Computed values

* Pb2GeSiO8 (C2/m): HSE12s theoretical bandgap energy 1.7 eV
* NiBiTe (P3m1): DFT-HSE06 theoretical bandgap energy 0.0 eV
* CdHg3SSeTe2 (Cm): DFT-HSE06 theoretical bandgap energy 0.3 eV
* intermetallic ZrHf2Mo (P4/mmm), in the unit cell of ZrTi2Mo: optB88-vdW theoretical bandgap energy 0.0 eV
* Ge9C (R3m), uniaxial strain ε = +0.8% along [0001]: DFT-HSE06 theoretical bandgap energy 0.0 eV
* D019 MoCo3 (P6_3/mmc): HSE12s theoretical bandgap energy 0.0 eV
* scandium indium nitride (Sc4InN5) (Immm): DFT-HSE06 theoretical bandgap energy 1.7 eV
* magnesium mercury telluride (Mg3HgTe4) (P-43m), external pressure of 2 GPa: TASK theoretical bandgap energy 2.0 eV
* intermetallic Ti4PtZn (Cmmm): r²SCAN+SOC theoretical bandgap energy 0.0 eV
* cubic rubidium magnesium trichloride, ε_biax = +1% in the (110) plane: DFT-HSE06 theoretical bandgap energy 5.6 eV
* scandium gallium nitride (ScGaN2) (Cm): DD-r²SCANH theoretical bandgap energy 3.4 eV
* GdTeCl (P4/nmm): DFT-r2SCAN theoretical bandgap energy 0.7 eV
* vanadium niobium germanide (VNbGe4) (C2/m): BEEF-vdW theoretical bandgap energy 0.0 eV
* LiNbRhIn (F-43m): PBE0 theoretical bandgap energy 1.7 eV
* sodium scandium oxide (NaScO2) (I-42d): HISS theoretical bandgap energy 6.3 eV
* intermetallic TaRhPt2 (P4/mmm): WC theoretical bandgap energy 0.0 eV
* vanadium gallium germanide (V4GaGe) (P4/mmm): SCAN theoretical bandgap energy 0.0 eV
* titanium phosphide (Ti2P) (P-62m): DFT-HSE06 theoretical bandgap energy 0.0 eV
* tantalum monoarsenide (TaAs) (I4_1md), external pressure of 12 GPa: optB88-vdW theoretical bandgap energy 0.0 eV
* CaAg3Ga2 (Cmmm), -2% biaxial strain in the (001) plane: DFT-r2SCAN theoretical bandgap energy 0.0 eV
* Pb2Ge2S3Se (R-3m): MS2 theoretical bandgap energy 0.2 eV
* strontium monotelluride (SrTe) (P6_3/mmc): evGW@r²SCAN theoretical bandgap energy 3.7 eV; vs experiment: SrTe (Fm-3m): smallest direct gap 3.6 eV (optical spectroscopy)
* yttrium lutetium vanadium oxide (YLuV2O8) (I-4): DFT-PBEsol theoretical bandgap energy 2.7 eV
* intermetallic Y2ZnAl (Imm2): DFT-r2SCAN theoretical bandgap energy 0.0 eV